First-principles data

* Nb₆FeRu in No. 200: PET-OMat-S (machine-learned potential) volume per atom 17.0 Å3/atom
* Hg₂Al₂SeTe₃ in No. 5: GGA-PBEsol volume per atom 28.5 Å3/atom
* Na₄Ag₂I₅Cl in No. 12: r²SCAN volume per atom 30.4 Å3/atom
* Sr5PbS6 in P-31m: GGA-PBEsol volume per atom 26.9 Å3/atom
* PbSnZnS3 in I4mm: r²SCAN volume per atom 23.8 Å3/atom
* AgAu₂AsS₄ in No. 31: GGA-PBEsol volume per atom 21.5 Å3/atom
* Hf3Pt2NiAl3 in P-62m, +1.6% uniaxial strain along [0001]: MS-PBEl volume per atom 16.7 Å3/atom
* Cu2SiTe3 in Imm2: HSE volume per atom 26.3 Å3/atom
* HfTi₂Se₆ in No. 163: r2SCAN+D3(BJ) volume per atom 22.9 Å3/atom
* HfSi₂O₆ in No. 21, at 10 GPa: GGA-PBEsol volume per atom 15.3 Å3/atom
* Au5Cu3 in I4mm, at 4 GPa: EAM (force field) volume per atom 14.4 Å3/atom
* L12 FePt₃ in No. 221, at 2.5 GPa: GGA-PBEsol (remark: not the ground state) volume per atom 14.3 Å3/atom; vs experimental value: FePt3 (Pm-3m) at ambient pressure: volume 14.42 Å³/atom (diffraction)
* Na2LaRuO6 in Fm-3m: SCAN volume per atom 14.8 Å3/atom
* TaV₂P₃ in No. 71, at 3 GPa: r²SCAN volume per atom 14.4 Å3/atom
* RbAg₂TlSe₂ in No. 164, P3̄m1 ordering, 62% unlike pairs: r²SCAN volume per atom 28.0 Å3/atom
* ZrCoNiZn in F222, +1.5% biaxial strain in the (110) plane: PET-OMat-S (machine-learned potential) (remark: doubtful: it relaxed to a cell whose proportions differ from the given one's by over 8%) volume per atom 14.1 Å3/atom